Simulation summary

Formula & Symmetry & System & Method & Result & experimental value \\
\hline
TiO$_2$(B) & - & +1% uniaxial strain along [010] & DFT-r2SCAN & volume per atom 12 Å^3/atom & unstrained TiO2 (P42/mnm): volume = 10.40 Å³/atom (diffraction) \\
InAgCu$_3$ & Cm & - & DFT-HSE06 & calculated electronic band gap 0.0 eV & - \\
Sn$_2$Ge$_2$Se$_3$Te & Pm & - & r²SCAN+rVV10 & E$_{form}$ -0.3 eV atom⁻¹ & - \\
KCuO & Cmcm & - & DFT-PBEsol & volume per atom 21 Å^3/atom & KCuO (I-4m2): volume = 19.82 Å³/atom (diffraction) \\